First-principles data

As$_{3}$Cd$_{2}$PSi$_{2}$ (space group C2), S$_{\mathrm{P}}$, 1-in-4 replacement by r²SCAN -> calculated largest eigenvalue gap in the neighborhood of the Fermi level 1.052 eV, calculated occupied-unoccupied gap 0.000 eV
HgZn3S4 (space group R3m), neutral Hg vacancy (site 2 of 2), 48-atom cell by r²SCAN -> calculated largest eigenvalue gap in the neighborhood of the Fermi level 1.292 eV, calculated occupied-unoccupied gap 0.000 eV
strontium aluminum niobium oxide (Sr$_{2}$AlNbO$_{6}$) (space group Fm$\bar{3}$m), Ru$_{\mathrm{Al}}$, 1-in-4 replacement by vdW-DF-cx -> calculated largest eigenvalue gap in the neighborhood of the Fermi level 1.459 eV, calculated occupied-unoccupied gap 0.000 eV
C$_{5}$Si$_{4}$Ti (space group I$\bar{4}$) by AM05 -> calculated largest eigenvalue gap in the neighborhood of the Fermi level 1.804 eV, calculated occupied-unoccupied gap 1.804 eV
SbSeCl (space group R-3m), Ge substituting for Sb, 1 in 8 by r²SCAN+rVV10 (remark: doubtful: the moment doesn't fit the electron count, so bands are partly filled on this k-mesh) -> calculated largest eigenvalue gap in the neighborhood of the Fermi level 0.532 eV, calculated occupied-unoccupied gap 0.000 eV
Cs5Nb2S4Cl9 (space group Immm), I substituting for Cl (site 2 of 3), 1 in 18 by HSE -> calculated largest eigenvalue gap in the neighborhood of the Fermi level 2.859 eV, calculated occupied-unoccupied gap 2.859 eV
KAgRuF6 (space group P312) by r²SCANh (remark: doubtful: the cell's symmetry or starting geometry may have kept it from a lower structure) -> calculated largest eigenvalue gap in the neighborhood of the Fermi level 1.797 eV, calculated occupied-unoccupied gap 1.797 eV, max. atomic spin moment m$_{s}$ 1.686 μ_B
lanthanum titanium oxide (La$_{4}$Ti$_{3}$O$_{12}$) (space group R$\bar{3}$), Hf$_{\mathrm{Ti}}$ (site 2 of 2), 1-in-6 replacement by DD-r²SCANH -> calculated largest eigenvalue gap in the neighborhood of the Fermi level 5.027 eV, calculated occupied-unoccupied gap 5.027 eV [measured: undoped La4Ti3O12 (R-3): band gap = 3.95 eV (powder, diffuse reflectance onset)]
β-O$_{5}$V$_{2}$, Al$_{\mathrm{V}}$ (4-fold site), 1-in-8 replacement by HSE06+D3(BJ) -> calculated largest eigenvalue gap in the neighborhood of the Fermi level 1.796 eV, calculated occupied-unoccupied gap 1.796 eV, total spin magnetic moment of the cell 2 μ_B, max. atomic spin moment m$_{s}$ 0.793 μ_B [measured: undoped O5V2 (Pmmn): band gap = 2.1 eV]
TiTcPtAl (space group F-43m), neutral Ti-on-Pt antisite, 32-atom cell by HISS -> calculated largest eigenvalue gap in the neighborhood of the Fermi level 0.622 eV, calculated occupied-unoccupied gap 0.622 eV
CaO$_{4}$Te (space group Pbcn), Cu$_{\mathrm{Ca}}$, 1-in-8 replacement by r²SCAN -> calculated largest eigenvalue gap in the neighborhood of the Fermi level 1.020 eV, calculated occupied-unoccupied gap 0.912 eV
SSnTe (space group C2), V$_{\mathrm{Te}}^{0}$, 36 atoms/cell by HSE -> calculated largest eigenvalue gap in the neighborhood of the Fermi level 1.724 eV, calculated occupied-unoccupied gap 1.724 eV
LiNbO3-type LiO$_{3}$Ta by B3LYP -> calculated largest eigenvalue gap in the neighborhood of the Fermi level 5.733 eV, calculated occupied-unoccupied gap 5.733 eV [measured: band gap = 4.71 eV (UV absorption edge)]
half-Heusler TiPtGe (space group F-43m) by r²SCANh -> calculated largest eigenvalue gap in the neighborhood of the Fermi level 1.658 eV, calculated occupied-unoccupied gap 1.658 eV
strontium hafnium oxide (SrHfO$_{3}$) (space group R$\bar{3}$c), V$_{\mathrm{Sr}}^{0}$, 30 atoms/cell by r²SCANh (remark: doubtful: the moment doesn't fit the electron count, so bands are partly filled on this k-mesh) -> calculated largest eigenvalue gap in the neighborhood of the Fermi level 4.545 eV, calculated occupied-unoccupied gap 0.000 eV, total spin magnetic moment of the cell 1 μ_B, max. atomic spin moment m$_{s}$ 0.364 μ_B [measured: undoped SrHfO3 (cubic perovskite, Pm-3m): band gap = 6.1 eV]
Pb$_{3}$S$_{3}$Se$_{2}$Sn$_{2}$ (space group Cm), S$_{\mathrm{Se}}^{0}$ (next to 3 Pb and 3 Sn), 30 atoms/cell by r²SCAN (remark: doubtful: the cells may differ in a second way, such as a distortion that only some of them made, so their differences needn't come from the stated change) -> calculated largest eigenvalue gap in the neighborhood of the Fermi level 0.256 eV, calculated occupied-unoccupied gap 0.256 eV
strontium tin oxide (Sr$_{3}$Sn$_{2}$O$_{7}$) (space group Cmcm), C$_{\mathrm{O}}$ (site 1 of 4), 1-in-14 replacement by r²SCAN+D3(BJ)-ATM -> calculated largest eigenvalue gap in the neighborhood of the Fermi level 1.599 eV, calculated occupied-unoccupied gap 1.599 eV
magnesium cadmium tin oxide (Mg$_{3}$CdSn$_{2}$O$_{8}$) (space group C2/m) by DFT-LDA -> calculated largest eigenvalue gap in the neighborhood of the Fermi level 1.269 eV, calculated occupied-unoccupied gap 1.269 eV
ferroelectric orthorhombic HfO$_{2}$, H$_{\mathrm{O}}$ (4-fold site), H doping level: 12.5% by AM05 -> calculated largest eigenvalue gap in the neighborhood of the Fermi level 2.817 eV, calculated occupied-unoccupied gap 0.000 eV [measured: undoped HfO2 (monoclinic, P21/c): band gap = 5.7 eV]
lead zinc sulfide (Pb$_{3}$Zn$_{2}$S$_{5}$) (space group Cm), V$_{\mathrm{S}}^{0}$ (site 1 of 5), 30 atoms/cell by HSE -> calculated largest eigenvalue gap in the neighborhood of the Fermi level 1.152 eV, calculated occupied-unoccupied gap 0.000 eV
GeSi3 (space group P3m1), Sn substituting for Si (site 3 of 6), 1 in 24 by HSE -> calculated largest eigenvalue gap in the neighborhood of the Fermi level 0.861 eV, calculated occupied-unoccupied gap 0.861 eV
AgGeO$_{5}$Ta (space group C2/c), Na$_{\mathrm{Ag}}$, 1-in-4 replacement by r²SCAN+rVV10 -> calculated largest eigenvalue gap in the neighborhood of the Fermi level 2.761 eV, calculated occupied-unoccupied gap 2.761 eV
ordered In$_{0.2}$Al$_{0.8}$P (space group Cm) by HSE -> calculated largest eigenvalue gap in the neighborhood of the Fermi level 2.223 eV, calculated occupied-unoccupied gap 2.223 eV
Ag$_{2}$CdS$_{2}$Se$_{2}$Si (space group Fmm2), P$_{\mathrm{S}}$, 1-in-8 replacement by HSE -> calculated largest eigenvalue gap in the neighborhood of the Fermi level 1.323 eV, calculated occupied-unoccupied gap 0.000 eV